Simulation summary

At the DFT (r2SCAN) level, the (10-11) Mn7Nb6 surface in #166 (12.4 Å thick film) (remark: doubtful) shows a D(E) averaged from about 0.2 eV below to about 0.2 eV above EF of 0.926 states/eV per atom, a spin polarization around the Fermi energy of -3.06 % and a highest spin moment of any atom of 3.985 Bohr magnetons.

According to rVV10+SOC, a two-dimensional structure of NdBr3 in #63 (2-layer slab) has a highest spin moment of any atom of 2.905 Bohr magnetons and a largest single-atom μ_orb (magnitude) of 1.200 Bohr magnetons.

In experiments on bulk Co (P63/mmc), the band gap is 0 eV (a metal, no gap). According to hybrid DFT (HSE06), the (0001) Co surface in #191 (8.0 Å thick film) has a theoretical band gap of 0.00 eV.

According to DFT (r2SCAN), As_Au (4-fold site) in Au3Ni3Te8 in #166 (1/6 substitution) has an energy of substitution of 0.73 eV.

At the DFT (r2SCAN) level, the (100) Fe7Mn surface in #65 (4.2 Å thick film) shows a specific surface energy of 2.20 J/m².

According to DFT (PBEsol), the (110) Tl2PdF6 surface in #225 (6.0 Å thick film) has a specific surface energy of 0.11 J/m².

According to DFT (PBEsol), a (001) film of Ba3Ag2Sn2 (about 8 Å thick (on the ordered crystal's own axes), with Pb for the outermost Sn) has a mean nearest-neighbour distance of 3.052 Å, a vertical distance between the top and bottom atoms of 5.795 Å and a distance from a substituent to the closest unsubstituted atom of the slab of 2.778 Å.

According to DFT (PBEsol), the (110) surface of Ag3CuAl3 in I4mm (6.3 Å film) has a WF of 4.49 eV.

According to DFT (r2SCAN), As_Si (6-fold site) in Pt2Si3 in #194 (1/24 substitution) has an energy of substitution of 0.56 eV.

According to DFT (PBEsol), Al substituting for Fe in Ta3W2Fe in P4/mmm (1 in 4) has a D(E) averaged from about 0.4 eV below to about 0.4 eV above EF of 0.677 states/eV per atom, a spin polarization around the Fermi energy of 13.24 %, a net magnetic moment of the simulation cell (spin only) of 2.145 Bohr magnetons and a highest spin moment of any atom of 1.201 Bohr magnetons.

At the SG4 level, the (001) surface of YNi2Zn in Pmma (19.6 Å film) (remark: doubtful: it includes the strain energy of another functional's geometry) shows a specific surface energy of 1.06 J/m².

At the DFT (r2SCAN) level, the (110) NiZrHf2 surface in #123 (11.2 Å thick film) shows a D(E) averaged from about 0.2 eV below to about 0.2 eV above EF of 0.897 states/eV per atom.

According to DFT (PBEsol), half-Heusler BiPdGd has an E_form of -0.97 eV/atom.

At the DFT-LDA level, AlCs2HF4 in #123 (remark: doubtful: it includes the strain energy of another functional's geometry) shows an E_form of -2.80 eV/atom.

According to hybrid DFT (HSE06), Vac_S^{×} (site 2 of 4) in Pb6S4SeTe in #8 (36-site supercell) has a theoretical width of the largest electronic gap close to EF of 0.999 eV and a theoretical HOMO-LUMO gap of 0.999 eV.

At the DFT (r2SCAN) level, the (100) Co8Fe surface in #139 (14.8 Å thick film) shows a D(E) averaged from about 0.2 eV below to about 0.2 eV above EF of 0.817 states/eV per atom, a spin polarization around the Fermi energy of -68.28 % and a highest spin moment of any atom of 2.806 Bohr magnetons.

According to hybrid DFT (HSE06), Pd_Cu^{×} (next to 1 As, 5 Cu and 8 Pd) in Cu3Pd4As in #139 (32-site supercell) has a D(E) averaged from about 0.4 eV below to about 0.4 eV above EF of 0.291 states/eV per atom.

At the DFT (PBEsol) level, Mn_Sc in GaNiCoSc in #216 (1/8 substitution) shows a D(E) averaged from about 0.4 eV below to about 0.4 eV above EF of 0.634 states/eV per atom, a spin polarization around the Fermi energy of -3.15 %, a net magnetic moment of the simulation cell (spin only) of 8.53 Bohr magnetons and a highest spin moment of any atom of 2.779 Bohr magnetons.

According to DFT (r2SCAN), ZnCd5Be2S4Te4 in Cm has a mean atomic volume of 26.2 Å³/atom.

At the r2SCAN+rVV10 level, Re substituting for Mo (site 6 of 7) in Nb3Mo13 in Amm2 (1 in 26) shows a D(E) averaged from about 0.4 eV below to about 0.4 eV above EF of 0.519 states/eV per atom.

According to hybrid DFT (HSE06), Pb2K2Ge2O7 in #147 has a mean atomic volume of 18.0 Å³/atom.

At the DFT (r2SCAN) level, Vac_Se^{×} (site 6 of 6) in SnCd7S2Se6 in #8 (32-site supercell) shows a mean outward displacement of first-shell atoms from the defect site of 0.115 Å and a maximum host-atom displacement Δr_max of 0.149 Å.

At the hybrid DFT (HSE06) level, Rb_i^{×} in PtRb3O4 in #139 (32-atom cell, chemical potentials of the pure elements) (remark: doubtful: it includes the strain energy of another functional's geometry) shows a formation enthalpy of -0.25 eV.

At the DFT-LDA level, Ca3Ni7Si2 in R-3m (remark: doubtful: it includes the strain energy of another functional's geometry) shows an E_form of -0.41 eV/atom.